At the SOGGA level, Ga8Pb in #139 (remark: doubtful) shows a density of states N(E) averaged over approximately EF ± 0.2 eV of 0.407 states/eV per atom.
At the DFT (r2SCAN) level, Sr2PtAg in #160 shows a calculated density of 5.638 g/cm³, a mean nearest-neighbor separation of 2.962 angstrom, a unit-cell edge length a of 4.623 angstrom, a c-axis length of 22.83 angstrom and an avg. NN distance at the Ag site (3 neighbors) of 2.669 angstrom.
At the MN12-SX level, PbZn3SSe3 in #25 (+1.5% [010] uniaxial strain) shows a computed Eg of 1.37 eV.
According to rev-vdW-DF2, GeBiSbTe4 in #8 (-2.4% (100) biaxial strain) (remark: doubtful: the gap is so narrow that the bands may be crossed or inverted) has a computed Eg^dir of 0.096 eV. As measured, unstrained GeBiSbTe4 (trigonal, R-3m) has a band gap of 0.2 eV.
According to HLE17, C2H4N2O2 in #14 (pressure: 3 GPa) (remark: doubtful) has a directional harmonic mean hole mass ⟨1/mh*⟩⁻¹ of 3.115 mₑ.
At the hybrid DFT (HSE06) level, CsTaAs2O8 in #12 (-0.5% (010) biaxial strain) shows a computed Eg of 5.03 eV.
At the DFT (r2SCAN) level, B2 LuZn (-2.4% (001) biaxial strain) shows a calculated density of 9.829 g/cm³, a mean nearest-neighbor separation of 2.978 angstrom, a smallest first-neighbour distance of zinc of 2.978 angstrom and a distance from Zn to its farthest first-shell neighbor of 2.978 angstrom.
According to DFT (PBEsol), ZrRh2Cu in #139 has an atomic volume of 14.8 Å³ per atom.
According to GLLB-SC, okayamalite (Ca2B2SiO7) has an electron band mass of 0.57 mₑ.
According to DFT (r2SCAN), MgPd4Zn3 in #123 has an elastic tensor component C33 of 175.1 GPa, an elastic tensor component C44 of 88.11 GPa, a Poisson's ratio (Voigt–Reuss–Hill average) of 0.311, an isotropic aggregate VP of 4.916 km s⁻¹, a transverse wave speed cT in a polycrystalline solid of 2.574 km s⁻¹ and a θD^el of 353.3 K.
At the rMGGAC level, RbCuC2 in #131 shows a computed Eg of 2.22 eV.
According to MACE-MPA-0+D3(BJ) (machine-learned potential), In5Ga3Te4Se4 in #156 has a bulk modulus of 25 GPa.
At the hybrid DFT (HSE06) level, CuMo8 in #139 (+1% [110] uniaxial strain) shows a density of states N(E) averaged over approximately EF ± 0.2 eV of 0.571 states/eV per atom, a strain energy of 0.795 meV per atom and a uniaxial stress (tension positive) of 1.773 GPa.
At the MS-PBEl level, Pt in #225 shows a density of states N(E) averaged over approximately EF ± 0.2 eV of 1.694 states/eV per atom and an average Fermi velocity of 4.549 10⁵ m/s.
According to hybrid DFT (HSE06), Ba4PbO5 in #87 has an atomic volume of 20.4 Å³ per atom.
At the SevenNet-0 (machine-learned potential) level, BeCu2ZrS4 in #121 shows a Hill-averaged shear modulus GH of 15.17 GPa, a Young's modulus (Voigt–Reuss–Hill average) of 42.81 GPa, an elastic tensor component C11 of 101.1 GPa, an elastic tensor component C12 of 86.95 GPa, an elastic tensor component C13 of 69.95 GPa and an elastic tensor component C33 of 81.57 GPa.
According to DFT (r2SCAN), BaBi2S4 in Cmcm has an E_f of -1.03 eV atom⁻¹.
According to SevenNet-l3i5 (machine-learned potential), Au5In in #189 has a bulk modulus of 114 GPa.
According to DFT (PBEsol), YRuAu in #74 has an E_f of -0.43 eV atom⁻¹.
At the DFT (LDA) level, ScCuS2 in #166 shows an atomic volume of 20.5 Å³ per atom. Experiment gives ScCuS2 (P3m1) a volume of 18.40 Å³/atom (diffraction).
According to HSE06+D3(BJ), HgBrI in Cmc21 (at 4 GPa) has a computed Eg of 1.88 eV. Experimentally, HgBrI (alloy, Cmc21) at ambient pressure has a band gap of 2.7 eV (approximate absorption edge from UV-vis diffuse reflectance).
At the r2SCAN+D3(BJ) level, C4H10N4O2 in #14 shows a computed Eg^dir of 4.785 eV.
According to HSE06+D3(BJ), TaCl3Br in #12 has a lowest zone-center optical phonon frequency (negative if imaginary) of 34.35 cm⁻¹.
According to DFT (r2SCAN), In3Al2P5 in #166 has an atomic volume of 18.8 Å³ per atom.
At the B3LYP level, Cd4S2SeTe in #25 (remark: doubtful: it includes the strain energy of another functional's geometry) shows a ΔE relative to the P-4m2 configuration of -2.904 meV per atom.
According to EAM (force field), Ni3CuAl6 in #156 (+0.75% [1-100]/[0001] shear strain) has a strain energy of 0.051 meV per atom and a tangential stress of 0.141 GPa.
According to DFT (r2SCAN), BeZnSe2 in #8 (+0.8% [010] uniaxial strain) has a directional harmonic mean hole mass ⟨1/mh*⟩⁻¹ of 0.389 mₑ, a strain energy of 0.371 meV per atom and a uniaxial stress (tension positive) of 0.833 GPa.
According to PET-OMAD-S (machine-learned potential), RuRh8 in #139 has a lowest zone-center optical phonon frequency (negative if imaginary) of 148.9 cm⁻¹.
According to HSEsol+SOC, Hf3TiCr2Si4 in Amm2 (+2% uniaxial strain along [100]) has a density of states N(E) averaged over approximately EF ± 0.2 eV of 0.247 states/eV per atom.
At the rev-vdW-DF2 level, VTiPtSe6 in #156 (same cell size and shape as VSnPtSe6) shows a density of states N(E) averaged over approximately EF ± 0.2 eV of 0.496 states/eV per atom, a spin polarization near the Fermi level of 52.07 % and a highest spin magnetic moment among all atomic sites of 1.409 Bohr magnetons.
According to PBEsol+DMFT, L10 CoNi (initial structure: P4/mmm) has a largest long-lived d-shell local moment in the paramagnetic state of 1.023 Bohr magnetons, a maximum instantaneous local moment of a d shell of 1.670 Bohr magnetons and a ratio of the quasiparticle effective mass to the band mass of 2.441.
At the hybrid DFT (HSE06) level, Ni7Al in I4/mmm (remark: doubtful) shows an E_f of -0.26 eV atom⁻¹.